Simulation summary

SevenNet-l3i5 (machine-learned potential) run on CdHgOTe (#24), superlattice with a 1 + 1 repeat (remark: doubtful: it relaxed to a cell whose proportions differ from the given one's by over 8%) finished: mean atomic volume = 25 Å³/atom
BEEF-vdW run on CuAu-type CuInSe2 finished: mean atomic volume = 26 Å³/atom [measured: CuInSe2 (I-42d): volume 24.29 Å³/atom (diffraction)]
DFT-HSE06 run on Al2TeSSe (#9) finished: mean atomic volume = 29 Å³/atom
MS-PBEl run on Nb3Si (#59) finished: mean atomic volume = 17 Å³/atom [measured: Nb3Si (Pm-3m): volume 18.79 Å³/atom (diffraction)]
DFT-HSE06 run on NaLiTi2S4 (#11), superlattice with a 2 + 2 repeat finished: mean atomic volume = 17 Å³/atom
DFT-r2SCAN run on Sc2SeSF2 (#99), superlattice with a 1 + 1 repeat finished: mean atomic volume = 14 Å³/atom
DFT-PBEsol run on HfZrSiGeSe8 (#82), superlattice with a 1 + 1 repeat finished: mean atomic volume = 22 Å³/atom
SevenNet-l3i5 (machine-learned potential) run on IrNi4 (#87) finished: mean atomic volume = 12 Å³/atom
DFT-PBEsol run on VIr2 (#12) finished: mean atomic volume = 14 Å³/atom
DFT-PBEsol run on Ta3Ti3WIr5 (Cmm2), 1 + 1 superlattice finished: mean atomic volume = 15 Å³/atom
EAM (force field) run on Zr2Ti2Ag (#65), superlattice with a 1 + 1 repeat finished: mean atomic volume = 20 Å³/atom
DFT-r2SCAN run on VCoIrSi3 (R3m), 2 + 2 superlattice finished: mean atomic volume = 14 Å³/atom
DFT-r2SCAN run on antiperovskite Lu3AlC finished: mean atomic volume = 21 Å³/atom
PET-OMat-S (machine-learned potential) run on Mn2FeIr2CoAl2 (#115) finished: mean atomic volume = 13 Å³/atom
DFT (LDA) run on TlInSb4 (#191), superlattice with a 2 + 2 repeat finished: mean atomic volume = 27 Å³/atom
DFT (LDA) run on Ba2AgIrS4 (#38), superlattice with a 2 + 2 repeat finished: mean atomic volume = 24 Å³/atom
r2SCAN+D3(BJ) run on BaAt2 (P-3m1) finished: mean atomic volume = 55 Å³/atom
DFT-PBEsol run on ordered RhAl0.5Ga0.5 (#166), superlattice with a 2 + 2 repeat finished: mean atomic volume = 13 Å³/atom
EAM (force field) run on TaTi (#164), superlattice with a 4 + 4 repeat finished: mean atomic volume = 18 Å³/atom
DFT-r2SCAN run on V2CSn MAX phase finished: mean atomic volume = 13 Å³/atom
PET-MAD-S 1.6 (machine-learned potential) run on ordered RuSi0.5Ge0.5 (#166), superlattice with a 2 + 2 repeat finished: mean atomic volume = 13 Å³/atom
DFT (LDA) run on ScTe (#194) finished: mean atomic volume = 24 Å³/atom [measured: volume 24.71 Å³/atom (293 K, diffraction)]
DFT-HSE06 run on Mg2Zn2S2SeTe (#25), superlattice with a 1 + 1 repeat finished: mean atomic volume = 24 Å³/atom
DFT-PBEsol run on ordered NiZr0.5Ti0.5 (#12), superlattice with a 2 + 2 repeat finished: mean atomic volume = 15 Å³/atom